Pd2PtFeMn2 (space group P4mm), +3% uniaxial strain along [110], other dimensions held by MACE-MPA-0 (machine-learned potential) (remark: not the ground state) -> energy relative to the unstrained cell 8.638 meV/atom, uniaxial stress, positive in tension 6.048 GPa
Ag3Pt2Y3 (space group P-62m) by SevenNet-0 (machine-learned potential) -> energy of formation -0.77 eV per atom
C12H10Cl2CdN2O4 (space group P-1) by r²SCAN+D3(BJ) -> density 2.116 g/cm³, mean distance to the nearest neighbour 1.269 Å, lattice constant a 3.706 Å, lattice constant b 6.527 Å, lattice constant c 14.22 Å, mean distance from the Cd site to its 6 nearest neighbours 2.539 Å
Ga2In2PSb3 (space group P3m1), at 4 GPa by r²SCAN0 -> volume 27.3 Å³ per atom
Zn2Ga3AlO8 (space group R-3m), +1.8% shear strain between [1-100] and [0001] by mBJ -> calculated smallest direct gap 4.870 eV
AlGa2InP4 (space group I-4) by MACE-MPA-0 (machine-learned potential) -> elastic constant C44 50.88 GPa, Poisson's ratio (Hill average) 0.286, Vickers hardness (empirical estimate) 6.212 GPa, longitudinal speed of sound in a polycrystal 6.029 km/s, transverse speed of sound in a polycrystal 3.300 km/s, elastic Debye temperature 389.4 K
Li3TaS3Te (space group R3m) by PBEsol -> elastic Debye temperature 150.6 K
Au2Cu3Pd3 (space group Cmmm), +1% biaxial strain in the (001) plane by r2SCAN -> volume 14.5 Å³ per atom
YLuN2 (space group P-3m1), at 4 GPa by r2SCAN (remark: doubtful) -> extinction coefficient at 589 nm 0.809
YFeB (space group P4/nmm), +2% biaxial strain in the (001) plane by PBEsol+SOC (remark: doubtful) -> net moment 0.04 μB per atom
Pt3Nb (space group P2_1/m), at 15 GPa by r2SCAN -> longest distance from Nb to its first shell of neighbours 2.806 Å, change in volume -4.741 %
Ag8Ni (space group I4/mmm), +4.5% shear strain between [001] and [100] by SCAN -> calculated band gap 0.00 eV
La4GeP2Se (space group Imma) by SG4 (remark: doubtful: it includes the strain energy of another functional's geometry) -> energy relative to the P2/m order -0.252 meV/atom
GaMn6ZrGe5 (space group P-6m2) by HSE06 (remark: doubtful) -> volume 16.6 Å³ per atom
rock-salt indium phosphide (space group Fm-3m), at 1 GPa by GFN1-xTB (tight binding) -> volume 19.9 Å³ per atom [measured: InP (F-43m) at ambient pressure: volume 25.03 Å³/atom (diffraction)]
Ge6Se5Te (space group C2/m), +3% uniaxial strain along [100], other dimensions held by r2SCAN -> mean distance to the nearest neighbour 2.639 Å, shortest distance from Se to its first shell of neighbours 2.515 Å, longest distance from Se to its first shell of neighbours 3.319 Å
AlW6Ti (space group R-3m) by PBEsol -> elastic constant C33 426.4 GPa, elastic constant C44 82.06 GPa, Poisson's ratio (Hill average) 0.341, longitudinal speed of sound in a polycrystal 4.937 km/s, transverse speed of sound in a polycrystal 2.428 km/s, elastic Debye temperature 325.9 K
Ni2Pd2In5Bi (space group P3m1) by r²SCAN+rVV10 -> density of states within about 0.2 eV of the Fermi level 0.391 states/eV per atom
P2O2Se (space group I4/mmm) by MS0 -> density of states within about 0.2 eV of the Fermi level 0.123 states/eV per atom
Cs4CrSe4 (space group I-42m) by PBEsol+DMFT -> largest lasting moment of a d shell in the paramagnet 2.205 μB, largest instantaneous moment of a d shell 2.644 μB
C5H4N2O3Te2 (space group P-1) by HSE06+D3 -> density 2.889 g/cm³, mean distance to the nearest neighbour 1.271 Å, lattice constant a 6.374 Å, lattice constant b 8.160 Å, lattice constant c 10.11 Å, mean distance from the Te site to its 2 nearest neighbours 2.112 Å
Ti2NiCo4Ru (space group R-3m) by PET-OMat-S (machine-learned potential) -> energy of formation -0.14 eV per atom
Bi6TeO12 (space group R-3) by HSE06 -> calculated band gap 3.51 eV
IrFe2B3 (space group R32) by r2SCAN -> energy of formation -0.04 eV per atom